DFT results

rock salt BaO in Fm-3m, at a pressure of 3 GPa / DFT-PBEsol / Voigt–Reuss–Hill shear modulus: 39.84 GPa / E_Hill: 104.4 GPa / C11: 164.1 GPa / C12: 55.78 GPa / C44: 32.39 GPa [lab value: BaO (Fm-3m) at ambient pressure: shear modulus 35.4 GPa, C12 48.1 GPa (single crystal, 293 K, ultrasonic); BaO (NaCl structure, Fm-3m) at ambient pressure: C44 34 GPa; BaO (cubic, Fm-3m) at ambient pressure: C11 122 GPa (single crystal, 298 K)]
ordered In0.5Al0.5N in R-3m, +3.38% shear deformation between [1-100] and [0001] / DFT-PBEsol / Voigt–Reuss–Hill shear modulus: 134.2 GPa / E_Hill: 333.0 GPa / E(ε) − E(0): 4.494 meV atom⁻¹ / shearing stress (τ): 4.096 GPa / νH: 0.241
SrAlSiH in P3m1, -0.75% (0001) biaxial strain / DFT-PBEsol / Voigt–Reuss–Hill shear modulus: 44.41 GPa / E_Hill: 106.1 GPa / C11: 159.1 GPa / C12: 46.60 GPa / C13: 26.85 GPa
Al6PN5 in P31m / PET-OMAD-S (machine-learned potential) / Voigt–Reuss–Hill shear modulus: 92.93 GPa / E_Hill: 235.1 GPa / highest zone-center phonon frequency of the computed cell: 719.0 1/cm / mixing energy relative to AlN and AlP in the P63mc structure: 117.1 meV atom⁻¹ / νH: 0.265 / speed of sound (longitudinal, polycrystalline): 9.686 km s⁻¹
ScAl2N3 in I-4m2 / SevenNet-0 (machine-learned potential) / Voigt–Reuss–Hill shear modulus: 69.19 GPa / E_Hill: 184.6 GPa / C11: 315.6 GPa / C12: 79.38 GPa / C13: 160.4 GPa / C33: 239.3 GPa
LiZnP in F-43m, at 3 GPa / DFT-PBEsol / Voigt–Reuss–Hill shear modulus: 59.72 GPa / E_Hill: 144.6 GPa / C11: 151.4 GPa / C12: 49.35 GPa / C44: 66.35 GPa
rock salt SnTe / DFT-PBEsol / Voigt–Reuss–Hill shear modulus: 31.57 GPa / E_Hill: 77.57 GPa / C11: 139.8 GPa / C12: 1.54 GPa / C44: 17.53 GPa / νH: 0.229 [lab value: shear modulus 20.8 GPa (isotropic average of measured elastic constants), Young's modulus 51.2 GPa (ultrasonic pulse echo), C11 112.5 GPa (298 K), C12 2.1 GPa (298 K), C44 11.72 GPa (298 K), Poisson's ratio 0.267 (isotropic average of measured elastic constants)]
TiW3Al2C2 in P3m1 / SevenNet-l3i5 (machine-learned potential) / Voigt–Reuss–Hill shear modulus: 63.33 GPa / E_Hill: 170.1 GPa / C11: 257.9 GPa / C12: 126.5 GPa / C13: 143.9 GPa / C33: 283.7 GPa
Ca3NTl in Pm-3m / PET-OMAD-S (machine-learned potential) / Voigt–Reuss–Hill shear modulus: 30.02 GPa / E_Hill: 75.49 GPa / C11: 84.88 GPa / C12: 35.41 GPa / C44: 34.16 GPa / νH: 0.258
ordered CdTe0.5S0.5 in P-4m2 / DFT-PBEsol / Voigt–Reuss–Hill shear modulus: 14.90 GPa / E_Hill: 40.65 GPa / highest zone-center phonon frequency of the computed cell: 252.5 1/cm / mixing energy relative to CdTe and CdS in the F-43m structure: 37.28 meV atom⁻¹ / νH: 0.365 / speed of sound (longitudinal, polycrystalline): 3.578 km s⁻¹
ScCu in Pm-3m, in the unit cell of ScAu / DFT-PBEsol (remark: doubtful) / Voigt–Reuss–Hill shear modulus: 34.31 GPa / νH: 0.237 / speed of sound (longitudinal, polycrystalline): 4.570 km s⁻¹ / speed of sound (shear waves, polycrystal): 2.684 km s⁻¹ / Debye temperature derived from elastic moduli: 332.4 K
B3N2As in I-4m2, +1.6% biaxial strain in the (001) plane / DFT-PBEsol / Voigt–Reuss–Hill shear modulus: 212.2 GPa / E_Hill: 488.2 GPa / C11: 510.2 GPa / C12: 52.76 GPa / C13: 122.6 GPa
half-Heusler LuNiSb / DFT-PBEsol / Voigt–Reuss–Hill shear modulus: 67.67 GPa / E_Hill: 167.8 GPa / C11: 212.2 GPa / C12: 55.12 GPa / C44: 61.25 GPa
CuAu-ordered Ga0.5In0.5Sb / DFT-PBEsol / Voigt–Reuss–Hill shear modulus: 23.25 GPa / E_Hill: 59.78 GPa / C11: 79.34 GPa / C12: 24.27 GPa / C13: 35.67 GPa / C33: 68.67 GPa
ScInAlN3 in P3m1, +1% uniaxial strain along [0001] / DFT-PBEsol / Voigt–Reuss–Hill shear modulus: 124.1 GPa / E_Hill: 310.4 GPa / C11: 402.4 GPa / C12: 132.2 GPa / C13: 89.78 GPa
MgZnO2 in P4/mmm / PET-OMAD-S (machine-learned potential) / Voigt–Reuss–Hill shear modulus: 100.2 GPa / E_Hill: 252.5 GPa / highest zone-center phonon frequency of the computed cell: 504.5 1/cm / mixing energy relative to MgO and ZnO in the Fm-3m structure: -10.39 meV atom⁻¹ / νH: 0.261 / speed of sound (longitudinal, polycrystalline): 7.647 km s⁻¹
alpha-MgH2 in P42/mnm / DFT-PBEsol / Voigt–Reuss–Hill shear modulus: 32.64 GPa / E_Hill: 80.86 GPa / C11: 68.61 GPa / C12: 41.10 GPa / C13: 31.13 GPa
TlBiS2 in R-3m, at a pressure of 2 GPa / PET-OMAD-S (machine-learned potential) / Voigt–Reuss–Hill shear modulus: 23.76 GPa / E_Hill: 61.75 GPa / C11: 90.01 GPa / C12: 29.82 GPa / C13: 40.92 GPa / C33: 61.97 GPa
GeSiC2 in P-4m2, -1% biaxial strain in the (100) plane / DFT-PBEsol / Voigt–Reuss–Hill shear modulus: 170.0 GPa / E_Hill: 404.8 GPa / E(ε) − E(0): 3.730 meV atom⁻¹ / mean biaxial stress (tension positive): -5.220 GPa / νH: 0.191
L12 TiPd3 / PET-OMAD-S (machine-learned potential) / Voigt–Reuss–Hill shear modulus: 96.68 GPa / E_Hill: 247.7 GPa / C11: 285.6 GPa / C12: 140.2 GPa / C44: 117.0 GPa / νH: 0.281
Li2MgTl in Fm-3m / PET-OMAD-S (machine-learned potential) / Voigt–Reuss–Hill shear modulus: 18.60 GPa / E_Hill: 46.54 GPa / C11: 39.55 GPa / C12: 26.94 GPa / C44: 36.90 GPa / νH: 0.251
NbAs in I41md, at 2.5 GPa / DFT-PBEsol / Voigt–Reuss–Hill shear modulus: 98.08 GPa / E_Hill: 250.8 GPa / C11: 305.4 GPa / C12: 166.3 GPa / C13: 131.9 GPa / C33: 246.5 GPa
rutile IrO2, at a pressure of 6 GPa / PET-OMAD-S (machine-learned potential) / Voigt–Reuss–Hill shear modulus: 95.45 GPa / E_Hill: 259.9 GPa / C11: 342.3 GPa / C12: 309.7 GPa / C13: 224.1 GPa / C33: 667.9 GPa
CsBr in Pm-3m, in the unit cell of CsCl / DFT (LDA) / Voigt–Reuss–Hill shear modulus: 19.14 GPa / E_Hill: 49.37 GPa / C11: 55.69 GPa / C12: 30.93 GPa / C44: 25.63 GPa [lab value: CsBr (Pm-3m): C11 34.4 GPa (at 4.2 K, on a single crystal), C12 10.3 GPa (at 4.2 K, on a single crystal); unstrained CsBr (CsCl structure, Pm-3m): Young's modulus 22.39 GPa (polycrystal, 298 K, Voigt-Reuss-Hill average of single-crystal constants, from single-crystal elastic constants); unstrained CsBr (cubic, Pm-3m): shear modulus 8.8 GPa (polycrystal, 293 K)]
D022 NbPd3 in I4/mmm / PET-OMAD-S (machine-learned potential) / Voigt–Reuss–Hill shear modulus: 88.20 GPa / E_Hill: 231.9 GPa / C11: 285.7 GPa / C12: 175.1 GPa / C13: 163.6 GPa / C33: 301.2 GPa
KRh2P2 in I4/mmm / PET-OMAD-S (machine-learned potential) / Voigt–Reuss–Hill shear modulus: 36.87 GPa / E_Hill: 90.36 GPa / C11: 147.5 GPa / C12: 70.46 GPa / C13: 23.76 GPa / C33: 51.99 GPa
TiTaW2 in P4mm / EAM (force field) / Voigt–Reuss–Hill shear modulus: 98.20 GPa / E_Hill: 255.4 GPa / C11: 321.9 GPa / C12: 163.3 GPa / C13: 166.8 GPa / C33: 286.1 GPa
NaBiSe2 in R-3m / DFT-PBEsol / Voigt–Reuss–Hill shear modulus: 22.19 GPa / E_Hill: 55.66 GPa / C11: 78.18 GPa / C12: 23.04 GPa / C13: 23.46 GPa
Ag2CuAl in P3m1 / EAM (force field) / Voigt–Reuss–Hill shear modulus: 31.67 GPa / E_Hill: 86.43 GPa / C11: 164.2 GPa / C12: 97.02 GPa / C13: 71.63 GPa / C33: 152.3 GPa
MgZn2Se3 in I-4m2 / PET-OMat-S (machine-learned potential) / Voigt–Reuss–Hill shear modulus: 22.89 GPa / E_Hill: 59.83 GPa / C11: 88.97 GPa / C12: 23.70 GPa / C13: 41.88 GPa / C33: 72.22 GPa
TaTiAl6 in Cmmm / EAM (force field) / Voigt–Reuss–Hill shear modulus: 21.06 GPa / E_Hill: 58.86 GPa / highest zone-center phonon frequency of the computed cell: 302.7 1/cm / mixing energy relative to TiAl3 and TaAl3 in the I4/mmm structure: -8.225 meV atom⁻¹ / νH: 0.397 / speed of sound (longitudinal, polycrystalline): 5.058 km s⁻¹
cubic BAs in F-43m, at 8 GPa / DFT-PBEsol / Voigt–Reuss–Hill shear modulus: 138.6 GPa / E_Hill: 327.8 GPa / C11: 315.4 GPa / C12: 100.4 GPa / C44: 164.2 GPa [lab value: BAs (F-43m) at ambient pressure: C11 291 GPa (single crystal, 295 K, picosecond interferometry); BAs (cubic, F-43m) at ambient pressure: Young's modulus 388 GPa (single crystal), C12 79.5 GPa (single crystal, 298 K); BAs (zinc blende, F-43m) at ambient pressure: shear modulus 128 GPa (single crystal, from measured elastic constants), C44 149 GPa (single crystal, 300 K, picosecond ultrasonics with literature bulk modulus)]